Calculated properties

CoPTe [Pca21], (010) surface, 5.8 Å film
functional: MACE-MPA-0 (machine-learned potential)
surface energy: 0.45 J/m²

AlGa2B2As5 [Cm], Ge_B (site 1 of 2), site fraction 1/12
functional: GGA-PBEsol
remark: doubtful
substitution energy: 0.05 eV

La3Zn8GaIn3 [P1], far pair
functional: r2SCAN+SOC
remark: doubtful: it includes the strain energy of another functional's geometry
interaction energy of the pair (negative for attraction): -0.007 eV

Ca4Rb2KCsAs4 [I4mm]
functional: r2SCAN-L
calculated band gap: 1.66 eV

Ti5Hf2N7 [R-3m]
functional: TM
density of states within about 0.4 eV of the Fermi level: 0.393 states/eV per atom

TaTi3C3 [Cmcm]
functional: HSEsol
density of states within about 0.4 eV of the Fermi level: 0.273 states/eV per atom

SnTiSe4 [C2/m], two-dimensional (2D) nanosheet, N = 2 layers
functional: rVV10
cleavage energy: 0.42 J/m²

TaMnCa2O6 [P21/m]
functional: r²SCAN
mean distance from Mn to its 6 nearest neighbours: 2.053 Å

chalcopyrite ZnSiSb2
functional: rMS-RPBEl
calculated widest gap near the Fermi level: 0.736 eV
calculated gap between filled and empty levels: 0.736 eV

VBaAsO6 [P312], (11-20) face, 7.5 Å thick layer
functional: HLE16
electron affinity: 7.06 eV

Ga2CoFe4 [R-3m], (0001) face, 11.6 Å thick layer
functional: GGA-PBEsol
density of states within about 0.2 eV of the Fermi level: 0.899 states/eV per atom
spin polarisation near the Fermi level: -29.22 %
largest spin moment on one atom: 2.678 μB

Cu3Ni2Pt [P3m1], (11-20) face, 5.2 Å thick layer
functional: GGA-PBEsol
work function: 4.72 eV

SrCuGe [P4/nmm], neutral Cu vacancy, 24-atom cell, from the pure elements
functional: r2SCAN+SOC
remark: doubtful: it includes the strain energy of another functional's geometry
formation energy: 0.82 eV

GaCuMg2Se4 [I-42m], Cl_Se, site fraction 1/20
functional: GGA-PBEsol
net spin moment of the cell: 0.926 μB
largest spin moment on one atom: 0.217 μB

Ga8Ir4FeMn [C2/m]
functional: PET-OMat-S (machine-learned potential)
volume: 15.3 Å³ per atom

Al2Cu4TiSc [Fddd], Zr_Sc, site fraction 1/4
functional: r²SCAN
density of states within about 0.4 eV of the Fermi level: 0.319 states/eV per atom

dibarium nitride [R-3m], (10-11) face, 10.1 Å thick layer
functional: HSE
calculated band gap: 0.00 eV
measured: bulk Ba2N (R-3m): band gap = 0 eV (metallic, no gap)

WC-type ZrSe [P-6m2], neutral H interstitial, 54-atom cell, Se-rich
functional: MACE-MPA-0 (machine-learned potential)
formation energy: -0.58 eV

Cd8SSeTe6 [Cm], neutral Te vacancy (site 5 of 6), 32-atom cell
functional: r2SCAN0+SOC
calculated widest gap near the Fermi level: 1.888 eV
calculated gap between filled and empty levels: 1.888 eV

Ir3RuCa2Si4 [P-4m2], Ru_i^{0}, 40-atom host supercell
functional: r2SCAN+SOC
density of states within about 0.4 eV of the Fermi level: 0.390 states/eV per atom

Rh9Y2Ca [C2/m], C_i^{0}, vs. pure elements, 36 atoms/cell
functional: r2SCAN+D3(BJ)-ATM
formation energy: 1.20 eV

PdNb2S6 [C2/m]
functional: rVV10
formation energy: -0.94 eV per atom

ordered BaGa0.5Al0.5 [R3m], Cd_Ga, site fraction 1/7
functional: GGA-PBEsol
density of states within about 0.4 eV of the Fermi level: 0.982 states/eV per atom

Ag2MnSbSe4 [Pmn21]
functional: GGA-PBEsol
bulk modulus: 42 GPa

MnSc3S6 [R3], Pb_Sc (site 1 of 3), site fraction 1/9
functional: GGA-PBEsol
substitution energy: 4.03 eV

Al3Ni5 [Pbam]
functional: HSE
density of states within about 0.4 eV of the Fermi level: 0.314 states/eV per atom

K2RbH2F [I4/mmm], (001) face, 8.4 Å thick layer
functional: HSE
calculated smallest direct gap: 4.746 eV

AlAg3Au4 [P4/mmm], V_Al^{0}, vs. pure elements, 32 atoms/cell
functional: PET-OMat-S (machine-learned potential)
formation energy: 0.51 eV

IrGe2 [C2/m]
functional: SCAN+rVV10
remark: doubtful
density of states within about 0.4 eV of the Fermi level: 0.324 states/eV per atom

aluminum diboride, thin (10-11)-oriented layer, with a thickness of about 10 Å
functional: sX-LDA
density of states within about 0.2 eV of the Fermi level: 0.086 states/eV per atom

O1-nickel dioxide, Co_Ni, site fraction 1/9
functional: vdW-DF-cx
net spin moment of the cell: 0.999 μB
largest spin moment on one atom: 0.615 μB

terbium diboride [P6/mmm]
functional: HSE
magnetic moment: 2.13 μB per atom